Simulation summary

DFT-r2SCAN predicts that Tl3Te2 [P-3m1] has a V/N of 36.9 A^3/atom. DFT-r2SCAN gives hexagonal InCa2N [P63/mmc] a V/N of 23.0 A^3/atom. As measured, InCa2N (Cmcm) has a volume of 22.16 Å³/atom (diffraction). DFT-r2SCAN gives tetragonal Cu2NbTi [P4/nmm] a V/N of 14.6 A^3/atom. DFT-r2SCAN predicts that trigonal In4Li5 [P-3m1] has a V/N of 19.3 A^3/atom. DFT-r2SCAN gives triclinic Cu2KAsS3 [P-1] a V/N of 20.6 A^3/atom. r2SCAN+rVV10 gives Cu2CdSnTe2S2 [Fmm2] a V/N of 25.1 A^3/atom. DFT-r2SCAN gives tetragonal CuPd32Fe31 [I4/mmm] a V/N of 13.7 A^3/atom. OFR2 gives tetragonal Ga2CoFe [P4/mmm] a V/N of 11.5 A^3/atom. DFT-HSE06 gives trigonal SbSiTe3 [P-31m] a V/N of 34.7 A^3/atom. DFT-r2SCAN predicts that Pd5GaP [P4/mmm] has a V/N of 14.8 A^3/atom. DFT-r2SCAN predicts that hexagonal Tl2S3 [P61] has a V/N of 28.3 A^3/atom. r2SCAN+rVV10 predicts that monoclinic InMg2CuSe4 [Cm] has a V/N of 25.1 A^3/atom. r2SCAN+rVV10 predicts that rhombohedral Ti3CrSe8 [R-3m] has a V/N of 22.2 A^3/atom. r2SCAN+rVV10 predicts that trigonal Mn3Si2Se6 [P-31c] has a V/N of 22.0 A^3/atom. DFT-r2SCAN gives tetragonal BeCN2 [I-4m2] a V/N of 9.4 A^3/atom. DFT-r2SCAN predicts that hexagonal Pd2Ge [P-62m] (nonmagnetic calculation) has a V/N of 15.0 A^3/atom. DFT-r2SCAN predicts that monoclinic GdP5 [P21/m] has a V/N of 20.7 A^3/atom. Measurements on it find a volume of 20.33 Å³/atom (diffraction). DFT-r2SCAN predicts that tetragonal SnLaBa [I4/mmm] has a V/N of 40.4 A^3/atom. DFT-r2SCAN gives tetragonal AlIr5Sc2B2 [P4/mbm] a V/N of 13.2 A^3/atom. DFT-HSE06 gives Ba2Si5N8 [Pmn21] a V/N of 12.6 A^3/atom. B3LYP predicts that rhombohedral RhAg8La7O16 [R-3m] has a V/N of 19.1 A^3/atom. DFT-r2SCAN predicts that hexagonal Ta16GeC8As7 [P-6m2] has a V/N of 14.2 A^3/atom. r2SCAN+rVV10 gives hexagonal TiAs [P63/mmc] a V/N of 17.1 A^3/atom. r2SCAN+rVV10 predicts that orthorhombic SiSeS [Ima2] has a V/N of 26.4 A^3/atom. r2SCAN+rVV10 predicts that hexagonal Ta2BS [P63/mmc] has a V/N of 13.9 A^3/atom. DFT-r2SCAN predicts that perovskite VLaO3 [Pnma] has a V/N of 12.0 A^3/atom. When it is measured, the volume is 12.08 Å³/atom (diffraction). r2SCAN+D4 predicts that monoclinic BiTmTe3 [P21/m] has a V/N of 35.0 A^3/atom. DFT-r2SCAN predicts that hexagonal Pt3PdLaB [P6/mmm] has a V/N of 16.7 A^3/atom. r2SCAN+rVV10 gives monoclinic CdTlLiSe3 [Cm] a V/N of 27.2 A^3/atom. DFT-HSE06 gives Al6C3N2 [R-3m] a V/N of 10.8 A^3/atom. Experiment gives it a volume of 11.08 Å³/atom (diffraction). DFT-r2SCAN predicts that orthorhombic LaNa2Ge4 [Immm] has a V/N of 24.1 A^3/atom. DFT-PBEsol gives cubic Tb16LiP15 [Im-3m] a V/N of 22.4 A^3/atom.